DFT results

| compound | space group | case | lab value | theory | remark | result |
|---|---|---|---|---|---|---|
| ZnTlInSnP4 | I-4 | - | - | HSE12s | - | theoretical electronic band gap 1.16 eV |
| Nb2O2IBr3 | P1 | - | - | HISS | - | theoretical minimum direct energy gap 2.362 eV |
| In3Ga2AlSb6 | C222 | - | - | PET-OMAD-S (machine-learned potential) | - | lowest Γ-point phonon frequency excluding acoustic modes (imaginary reported as negative) 44.43 1/cm; average κL at room temperature 9.118 W m-1 K-1; average κL at room temperature (isotopically pure) 9.169 W m-1 K-1 |
| trigonal Cd2ZnSe3 | P3m1 | - | - | CHGNet 0.3.0 (machine-learned potential) | without LO-TO splitting | top zone-centre optical mode 191 1/cm |
| trigonal Cu2Al | P-3m1 | - | - | PBEsol+D3 | - | atomic volume 11.9 A^3/atom |
| monoclinic ZnGeO3 | C2/m | on the lattice of ZnSnO3 | - | Hartree-Fock | - | theoretical electronic band gap 11.31 eV |
| tetragonal Li2TlSbO4 | I-42m | - | - | GGA-PBEsol | - | hole conductivity effective mass (directional harmonic mean) 1.147 m₀; Hill-averaged shear modulus GH 13.30 GPa; VRH Young's modulus 36.84 GPa; stiffness matrix element C11 89.21 GPa; stiffness matrix element C12 45.33 GPa |
| coesite (SiO2) | C2/c | +2.4% biaxial strain in the (100) plane | unstrained SiO2 (C2/c): volume = 11.45 Å³/atom (diffraction) | PET-OMAD-S (machine-learned potential) | - | atomic volume 12.0 A^3/atom |
| tetragonal Cs3RbTe2 | P-4m2 | -0.75% biaxial strain in the (001) plane | - | PET-OMat-S (machine-learned potential) | - | atomic volume 58.5 A^3/atom |
| tetragonal Rh2PdAuNi4Ge4 | I4mm | - | - | r²SCAN | - | atomic volume 13.4 A^3/atom |
| tetragonal RbAg2CuS2 | I4/mmm | on the lattice of RbNa2CuS2 | - | v2-sregTM | - | theoretical electronic band gap 0.33 eV |
| rhombohedral Cs4SSe | R-3m | - | - | HSE | - | theoretical minimum direct energy gap 2.993 eV |
| monoclinic Rb2NaInI4 | P2/m | +1.5% biaxial strain in the (100) plane | - | r²SCAN | - | lowest Γ-point phonon frequency excluding acoustic modes (imaginary reported as negative) 22.02 1/cm; mean electronic dielectric constant ε∞ 3.377; n_avg (long-wavelength limit, mean over directions) 1.838 |
| monoclinic KRbLaYTe2S2 | P2/m | - | - | GGA-PBEsol | - | atomic volume 32.7 A^3/atom |
| wurtzite ZnS | - | - | a = 3.82, c = 6.26 Å (wurtzite 2H, synthetic), density = 4.09 g/cm³ (wurtzite 2H, X-ray density) | r²SCAN | - | cell parameter a 3.802 angstrom; unit-cell edge length c 6.248 angstrom; crystal density 4.138 g/cm³; avg. NN distance rNN 2.333 angstrom; average distance from S to its 4 nearest neighbors 2.333 angstrom |
| Bi2O3 | P-421c | - | Bi2O3 (P21/c): static permittivity = 18.2 (298 K, at 2 MHz) | GGA-PBEsol | - | static k value 35.7 |